Simulation summary

r2SCAN predicts that Pr3Au5In (Amm2) has a density of 11.83 g/cm³, an energy above competing phases of 9 meV/atom and a states at Fermi level of 0.72 per eV per atom.

r2SCAN+U predicts that a neutral Cr monovacancy in Fe3CrV4O16 (C2, No. 5) has a change of the net moment by a vacancy of 2 μB.

r2SCAN predicts that a Lu2Cu2Sn(310) slab (P4/mbm, No. 127) has a surface energy of 1.39 J/m².

learned potential, on a structure that it relaxed and DFT didn't predicts that a MgPd7As2(001) slab (I4/mmm, No. 139) (slab: large) has an adsorption energy of H by a learned potential, on a structure that it relaxed and DFT didn't of -0.44 eV, an adsorption energy of S by a learned potential, on a structure that it relaxed and DFT didn't of -1.071 eV and an adsorption energy of H less that of S by a learned potential, on a structure that it relaxed and DFT didn't of 0.63 eV.

r2SCAN gives a Li7Mg6(11-20) slab (R-3m, No. 166) (remark: on (11−20), next to Li) a barrier to splitting adsorbed H2 in r2SCAN of 0.22 eV, a barrier to splitting gaseous H2 in r2SCAN of 0.151 eV and a transition-state energy for splitting H2 in r2SCAN of 0.15 eV.

r2SCAN+U predicts that CaVP2O7 (P-1, No. 2) has a largest atomic moment of 2.31 μB, a magnetisation of 0.00 T and a lead of parallel spins over the best other order of -7 meV per magnetic atom.

a calculation of effective masses (r2SCAN on HSE06's structure, without spin-orbit coupling) predicts that CaSn(BO3)2 (R-3) has a distance from the holes' edge to the other spin's of 0.00 eV.

r2SCAN predicts that paraelectric tin thiohypodiphosphate has a volume of 24.0 Å³ per atom. Measurements on Sn2P2S6 (P21/c) find a volume of 22.66 Å³/atom (diffraction).

r2SCAN+U predicts that a rhombohedral iron(III) fluoride(11-23) slab has a surface energy of 0.78 J/m².

r2SCAN predicts that a GdNiIn5(112) slab (P4/mmm, No. 123) has an adsorption energy of H by r2SCAN of -0.26 eV, an adsorption energy of O by r2SCAN of -0.89 eV and an adsorption energy of H less that of O by r2SCAN of 0.63 eV.

r2SCAN gives Cr4GeS8 (F-43m) an elongation of the equilibrium shape of 1, a flatness of the equilibrium shape of 1, a share of the equilibrium shape on its main form of face of 97 %, a mean surface energy of the equilibrium shape of 0.366 J/m², a formation energy of a 5 nm particle of -0.816 eV per atom and a sphericity of the equilibrium shape of 0.82.

r2SCAN gives a Sc4InN3(0001) slab (P6_3/mmc, No. 194) (remark: on the Sc side of (0001), next to Sc) an energy of H2's fragments side by side in r2SCAN of -3.20 eV.

r2SCANh predicts that ScIn24Al7N32 (P1, No. 1) has a calculated band gap of 1.46 eV.

HSE06 predicts that Be2PN3 (Cmc21) has a calculated least direct gap of 6.48 eV.

HSE06 predicts that Ag2CdSnTe2Se2 (C2, No. 5) has a calculated least direct gap of 0.79 eV.

r2SCAN gives a Zr2NiGe(012) slab (P2_1/m, No. 11) (without spin polarization) a work function of 4.09 eV.